Simulation summary

Calculations on Cd₅SSeTe₃ [R3m, #160] (R3m chemical order, 21% hetero-pairs) with SevenNet-l3i5 (machine-learned potential) yield a cell volume per atom of 32.9 A^3/atom.
Calculations on Sn4Ta4TeSe3 [I4mm] with r2SCAN+rVV10+SOC yield a cell volume per atom of 23.2 A^3/atom.
With r²SCAN, we obtain for Fe₃Al₂Si [P3̄m1, #164] a cell volume per atom of 11.0 A^3/atom.
Calculations on RhNiCu3Al5 [P4mm] with PBEsol yield a cell volume per atom of 12.7 A^3/atom.
Calculations on B1 BeO with Hartree-Fock yield a cell volume per atom of 5.9 A^3/atom. Experimentally, BeO (P63mc) has a volume of 6.90 Å³/atom (diffraction).
With PBEsol, we obtain for Nb₄HgAlC₂ [P6̄m2, #187] a cell volume per atom of 14.9 A^3/atom.
With TPSSh, we obtain for CsHgSbCl₆ [P312, #149] a cell volume per atom of 37.4 A^3/atom.
With MACE-MPA-0 (machine-learned potential), we obtain for Rh₂SiAs [Pmc2₁, #26] a cell volume per atom of 15.1 A^3/atom.
Calculations on CaCoSb₂ [P4/nmm, #129] (pressurized to 4 GPa) with MACE-MPA-0 (machine-learned potential) yield a cell volume per atom of 22.0 A^3/atom.
Calculations on TaV₂ [Cmmm, #65] (under uniaxial strain of -0.8% in the [100] direction) with PBEsol yield a cell volume per atom of 14.6 A^3/atom. Experiment gives unstrained TaV2 (Fd-3m) a volume of 15.29 Å³/atom (diffraction).
With LDA, we obtain for W₂MoS₂Se₂Te₂ [P3m1, #156] (+3% isotropic strain within the (0001) plane) a cell volume per atom of 21.7 A^3/atom.
Calculations on Ba₄SbTe₂Cl [I4/mmm, #139] with vdW-DF-cx yield a cell volume per atom of 40.8 A^3/atom.